Simulation summary

monoclinic Sr₂Sb₂O₂S₃ (space group C2/m), (001) biaxial strain, ε = -2.4% / GGA-PBEsol (remark: doubtful) / mean electronic relative permittivity: 9.237 / long-wavelength refractive index (mean over directions): 3.039
trigonal NaLiGeF₆ (space group P312) / GGA-PBEsol (remark: without LO-TO splitting) / highest zone-center phonon frequency: 588 cm⁻¹
La2Rh2AlSi (space group P4mm), on the lattice of La2Co2AlSi / GGA-PBEsol (remark: without LO-TO splitting) / highest zone-center phonon frequency: 371 cm⁻¹
monoclinic Ir₂ZrSSe₅ (space group Cm), external pressure of 3 GPa / optPBE-vdW / calculated band gap: 0.0 eV
tetragonal Nb₃CuAg intermetallic (space group I4mm) / r²SCAN / density: 8.968 g/cm³ / mean distance to the nearest neighbour: 2.761 Å / mean distance from Cu to its 14 nearest neighbours: 2.947 Å / mean distance from Ag to its 14 nearest neighbours: 2.979 Å
rhombohedral boron monoselenide (space group R3̄m), (0001) biaxial strain, ε = +2% / PBEsol on HSE06 bands + spin-orbit coupling / electron mobility at 300 K (mean over directions): 334.8 cm²/(V s) / electron mobility at 300 K (in the strained plane, on average): 365.6 cm²/(V s) / electron mobility at 300 K (normal to the strained plane): 273.2 cm²/(V s) / hole mobility at 300 K (mean over directions): 385.1 cm²/(V s) / hole mobility at 300 K (in the strained plane, on average): 264.7 cm²/(V s)
vacancy-ordered double perovskite cesium hexabromostannate / r²SCAN / density: 4.336 g/cm³ / mean distance to the nearest neighbour: 2.909 Å / lattice constant a: 10.98 Å / mean distance from the Sn site to its 6 nearest neighbours: 2.630 Å [observed: a = 10.77 Å (K2PtCl6 type)]
monoclinic ordered Hf₀.₅Ti₀.₅Se₂ (space group P2/m), (100) biaxial strain, ε = -2% / optB88-vdW / volume: 24 Å³ per atom
rhombohedral potassium sodium tin chloride KNaSn₂Cl₆ (space group R3) / PET-MAD-S 1.6 (machine-learned potential) / formation energy: -1.6 eV per atom
ZrNbGe2O8 (space group Immm), at 5 GPa / HSE / lowest optical phonon at the zone centre (negative if imaginary): 142.3 cm⁻¹
orthorhombic ZnHg₃S₂Te₂ (space group Amm2) / r²SCAN+D3(BJ)-ATM / calculated band gap: 0.0 eV
hexagonal KAs₄O₆I (space group P6/mmm) / GGA-PBEsol / volume: 18 Å³ per atom [observed: volume 18.45 Å³/atom (diffraction)]
ZrGaGe2 (space group I4/mmm) / TM / formation energy: -0.4 eV per atom
monoclinic Al₄InSb₄P (space group Cm) / r²SCAN (remark: doubtful) / hole mass (harmonic mean over directions): 0.213 m_e
trigonal cesium lithium zirconium fluoride CsLiZrF₆ (space group P312) / RPA@r²SCAN / formation energy: -3.6 eV per atom
PtPb2 (space group Fm-3m) / optB86b-vdW / lowest optical phonon at the zone centre (negative if imaginary): 92.33 cm⁻¹
orthorhombic Cs₂H₂FCl₃ (space group Fmm2), uniaxial [100] strain of +1.2% / PET-OMat-S (machine-learned potential) / energy relative to the unstrained cell: 0.193 meV/atom / uniaxial stress, positive in tension: 0.179 GPa
Sr2Ru4Ge2AsP (space group Amm2), +2% biaxial strain in the (100) plane / MACE-MPA-0 (machine-learned potential) / energy relative to the unstrained cell: 7.403 meV/atom / mean in-plane stress, positive in tension: 2.929 GPa
tetragonal PtCuAgZn intermetallic (space group P4mm) / GGA-PBEsol / volume: 14 Å³ per atom
rhombohedral lithium iridium oxide LiIrO₂ (space group R3̄m) / HSE / lowest optical phonon at the zone centre (negative if imaginary): -66.93 cm⁻¹
triclinic Pb₅SnC₄Ge₂ (space group P1) / r²SCAN / volume: 22 Å³ per atom
tetragonal TaPd intermetallic (space group P4/nmm), uniaxial [100] strain of -1.6% / PBEsol+DMFT / largest lasting moment of a d shell in the paramagnet: 0.000 μB / largest instantaneous moment of a d shell: 0.820 μB / mass enhancement of the quasiparticles: 1.007
monoclinic In₂Au₂SeS₃ (space group Cm) / WC (remark: doubtful: it includes the strain energy of another functional's geometry) / formation energy: -0.3 eV per atom
rhombohedral ordered CaTe₀.₂₅Se₀.₇₅ (space group R3̄m) / PET-MAD-S 1.6+D3(BJ) (machine-learned potential) / volume: 27 Å³ per atom
tetragonal hafnium tungsten antimonide Hf₂WSb (space group P4/mmm) / r²SCAN / volume: 20 Å³ per atom
orthorhombic VK₃S₂Se₂ (space group Cmm2) / HSE / calculated band gap: 2.8 eV
In5PSb4 (space group R3m), -1.5% biaxial strain in the (0001) plane / BLYP / volume: 36 Å³ per atom
orthorhombic magnesium selenide (space group Cmc2₁) / GGA-PBEsol / volume: 26 Å³ per atom
tetragonal ordered MgSe₀.₄Te₀.₆ (space group I4̄m2), uniaxial [001] strain of -1.6% / r²SCAN / lowest optical phonon at the zone centre (negative if imaginary): 43.00 cm⁻¹ / mean electronic relative permittivity: 4.747 / long-wavelength refractive index (mean over directions): 2.179 / birefringence (extraordinary less ordinary index): -0.002
InGa4AlP6 (space group P3m1) / HSE / volume: 21 Å³ per atom
Sr4Zn (space group Pm-3m), on the lattice of Sr4Ag / r²SCAN / lowest optical phonon at the zone centre (negative if imaginary): 38.33 cm⁻¹ / electron-phonon coupling constant λ: 0.447 / electrons' mean free path at 300 K: 4.505 nm
In5P4Sb (space group I-4m2), -3% biaxial strain in the (001) plane / r²SCAN (remark: without LO-TO splitting) / highest zone-center phonon frequency: 338 cm⁻¹